Simulation summary

CuAl (space group Pm-3m), in the NiAl lattice
functional: PBEsol
density of states within about 0.2 eV of the Fermi level: 0.275 states/eV per atom
mean Fermi velocity: 8.840 10⁵ m/s

L10 NiPt (space group P4/mmm)
functional: PBE
density of states within about 0.2 eV of the Fermi level: 1.581 states/eV per atom
mean Fermi velocity: 3.410 10⁵ m/s

YVSe2Te2 (space group P-6m2), in the ScVSe2Te2 lattice
functional: PBE+D3(BJ)
density of states within about 0.2 eV of the Fermi level: 0.658 states/eV per atom
spin polarisation near the Fermi level: -11.66 %
largest spin moment on one atom: 1.026 μB

Zn3SSe2 (space group Immm)
functional: rev-vdW-DF2
density of states within about 0.2 eV of the Fermi level: 0.237 states/eV per atom

Ge3Si2C3 (space group P3m1)
functional: rev-vdW-DF2
density of states within about 0.2 eV of the Fermi level: 0.192 states/eV per atom

RuCS (space group Pmn21), -2.4% equibiaxial strain in (100)
functional: PBEsol
density of states within about 0.2 eV of the Fermi level: 0.275 states/eV per atom

B2 RuAl (space group Pm-3m), on the lattice of RuSi
functional: r²SCAN
density of states within about 0.2 eV of the Fermi level: 0.685 states/eV per atom
mean Fermi velocity: 6.293 10⁵ m/s
shear modulus (Hill average): 146.1 GPa
Young's modulus (Hill average): 376.9 GPa
elastic constant C11: 453.8 GPa
elastic constant C12: 220.5 GPa
expt.: unstrained RuAl (Pm-3m): shear modulus 106 GPa (polycrystal, experimental column of Table 8), Young's modulus 267 GPa

AlAgTe2 (space group P-421m)
functional: r²SCAN
density of states within about 0.2 eV of the Fermi level: 0.064 states/eV per atom

rock-salt AgF, +1.5% equibiaxial strain in (001)
functional: PBE
remark: doubtful
density of states within about 0.2 eV of the Fermi level: 0.138 states/eV per atom

ZrTiTe4 (space group P-3m1)
functional: LDA
density of states within about 0.2 eV of the Fermi level: 0.417 states/eV per atom

ScMoN3 (space group P4mm)
functional: PBE
remark: doubtful
density of states within about 0.2 eV of the Fermi level: 0.050 states/eV per atom

Co3Ni2 (space group C2/m)
functional: LDA (VWN)
density of states within about 0.2 eV of the Fermi level: 1.008 states/eV per atom
spin polarisation near the Fermi level: -67.32 %
largest spin moment on one atom: 1.640 μB

1T-PtSe2 (space group P-3m1), at 3 GPa
functional: PBE+D3(BJ)
density of states within about 0.2 eV of the Fermi level: 0.239 states/eV per atom

IrCu2Al6 (space group P2/m)
functional: LDA
density of states within about 0.2 eV of the Fermi level: 0.333 states/eV per atom

W2MoGe3Si3 (space group Cm), +0.75% equibiaxial strain in (001)
functional: rev-vdW-DF2
density of states within about 0.2 eV of the Fermi level: 0.162 states/eV per atom

TaNb4N5 (space group P-6m2), +1% uniaxial strain parallel to [11-20]
functional: PBEsol
remark: doubtful
density of states within about 0.2 eV of the Fermi level: 0.100 states/eV per atom

RhCo (space group R-3m)
functional: PBE
density of states within about 0.2 eV of the Fermi level: 1.495 states/eV per atom
mean Fermi velocity: 3.478 10⁵ m/s
spin polarisation near the Fermi level: -30.73 %
largest spin moment on one atom: 1.868 μB
energy relative to the P-6m2 structure: 28.59 meV/atom

TiAu2 (space group I4/mmm)
functional: AM05
density of states within about 0.2 eV of the Fermi level: 0.704 states/eV per atom
mean Fermi velocity: 1.636 10⁵ m/s
largest spin moment on one atom: 0.000 μB

B2 NiAl
functional: PBE
density of states within about 0.2 eV of the Fermi level: 0.426 states/eV per atom

ReMoS2Te2 (space group P3m1), -2% equibiaxial strain in (0001)
functional: r²SCAN
density of states within about 0.2 eV of the Fermi level: 0.384 states/eV per atom

ReWS2Se2 (space group P3m1), at a pressure of 4.5 GPa
functional: SCAN
density of states within about 0.2 eV of the Fermi level: 0.395 states/eV per atom

MnCoPd3Ni3 (space group P-4m2), -1% equibiaxial strain in (001)
functional: r²SCAN
density of states within about 0.2 eV of the Fermi level: 0.674 states/eV per atom
spin polarisation near the Fermi level: -60.94 %
largest spin moment on one atom: 4.007 μB
energy relative to the unstrained cell: 2.192 meV/atom
mean in-plane stress, positive in tension: -2.751 GPa

YSc (space group P-6m2), +1.2% biaxial strain in the (0001) plane
functional: PBEsol+SOC
density of states within about 0.2 eV of the Fermi level: 1.933 states/eV per atom

CoSi (space group F-43m)
functional: LDA
density of states within about 0.2 eV of the Fermi level: 0.491 states/eV per atom

NbWS2Se2, sheet, -1.5% biaxial strain in its plane
functional: LDA
density of states within about 0.2 eV of the Fermi level: 0.565 states/eV per atom

Li2MnCoP2 (space group P-4m2), +1% biaxial strain in (001), no Poisson relaxation
functional: r²SCAN+rVV10
density of states within about 0.2 eV of the Fermi level: 0.475 states/eV per atom
energy relative to the unstrained cell: 1.958 meV/atom
mean in-plane stress, positive in tension: 2.307 GPa

Al4TeSeP2 (space group Fmm2), at a pressure of 6 GPa
functional: PBEsol
density of states within about 0.2 eV of the Fermi level: 0.339 states/eV per atom

Ti2Mo3Ni (space group P3m1), at a pressure of 10 GPa
functional: LAK
density of states within about 0.2 eV of the Fermi level: 1.083 states/eV per atom

TiMoSi4 (space group Amm2)
functional: PBEsol
density of states within about 0.2 eV of the Fermi level: 0.587 states/eV per atom

LuNbO2Se2 (space group P-4m2)
functional: LDA
remark: doubtful
density of states within about 0.2 eV of the Fermi level: 0.290 states/eV per atom

InY6Li (space group P-6m2)
functional: LDA (VWN)
density of states within about 0.2 eV of the Fermi level: 1.504 states/eV per atom

ε-Ti2N, -2.4% biaxial strain in (001), no Poisson relaxation
functional: rSCAN
density of states within about 0.2 eV of the Fermi level: 0.443 states/eV per atom